Q: What does PET-MAD-S 1.6 (machine-learned potential) give for 27R-carborundum?
A: The volume is 10.4 Å^3/atom.
In the lab, it shows a volume of 10.34 Å³/atom (27-layer polytype, diffraction).

Task: estimate the rev-vdW-DF2 result for a two-dimensional structure of germanium(II) selenide (with the lattice vectors of GeS).
Answer: CBM depth below vacuum 3.68 eV

Task: estimate the GGA-PBEsol result for PrNi2Si3 (P6/mmm, hexagonal).
Answer: lattice constant a 5.104 Å, lattice constant c 3.771 Å, mass per unit volume 6.684 g/cm³ and ⟨d_NN⟩ 2.485 Å

Task: estimate the r²SCAN result for TiTaRu2 (Fm-3m, cubic) (remark: doubtful).
Answer: density of states N(E) averaged over approximately E_F ± 0.2 eV 0.765 states/eV per atom

Task: estimate the GW (G₀W₀@PBE) result for rubidium germanium triiodide (Pm-3m, cubic) (at 2 GPa).
Answer: calculated band gap E_g 0.74 eV

Task: estimate the GW (G₀W₀@PBE) result for diniobium pentoxide (P2/m, monoclinic).
Answer: calculated E_g^dir 3.506 eV
When Nb2O5 (orthorhombic, Pbam) is measured, the band gap is 3.5 eV.

Q: What does GGA-PBEsol give for a two-dimensional structure of ordered GaTe0.5Se0.5 (uniaxial strain of +1% in the sheet plane, transverse to the shortest primitive vector) (remark: without LO-TO splitting)?
A: The highest Γ-point phonon frequency is 295 cm^-1.

Q: What does PET-OMAD-S (machine-learned potential) give for tetragonal WSi2 (I4/mmm) (-2.25% uniaxial strain along [100], other dimensions held)?
A: The lowest optical phonon frequency at Γ (imaginary shown as negative) is 270.7 cm^-1.

Task: estimate the GFN1-xTB (tight binding) result for rock-salt lead monoselenide (Fm-3m, cubic).
Answer: volume 26.0 Å^3/atom
In the lab, it shows a volume of 28.45 Å³/atom (120 K, diffraction).

Task: estimate the DFT-LDA result for ordered ZnS0.5Se0.5 (P3m1, trigonal) (+1.5% equibiaxial strain in (0001), other strain components zero).
Answer: ⟨d_NN⟩ 2.349 Å, shortest S–neighbor distance in the first coordination shell 2.314 Å and longest S–neighbour distance in the first coordination sphere 2.357 Å

Task: estimate the RPBE result for cubic Rb3Bi (uniaxial [110] strain of +1.6%, laterally clamped).
Answer: calculated band gap E_g 0.00 eV

Q: What does MACE-MPA-0 (machine-learned potential) give for LaB5P (P4mm, tetragonal)?
A: The elastic tensor component C44 is 33.65 GPa, the ν_VRH is 0.327, the polycrystalline P-wave velocity is 7.706 km s⁻¹, the transverse elastic wave velocity in the polycrystal is 3.912 km s⁻¹ and the θ_D from elastic constants is 571.8 K.